Computed values

cadmium germanium diphosphide chalcopyrite, -1.5% uniaxial strain along [100] by DFT-PBEsol => calculated band gap 0.84 eV; vs lab value: unstrained CdGeP2 (I-42d): band gap 1.72 eV
vanadium aluminium carbide MAX phase by BLYP => calculated band gap 0.00 eV; vs lab value: band gap 0 eV (MAX phase, a metal, no gap)
rhombohedral moly disulfide, at 1 GPa by GW (G0W0 from PBEsol) => calculated band gap 1.04 eV
Rb₂ScAgCl₆ (P4/mmm, #123), +3% uniaxial strain along [110] by DFT-PBE => calculated band gap 1.71 eV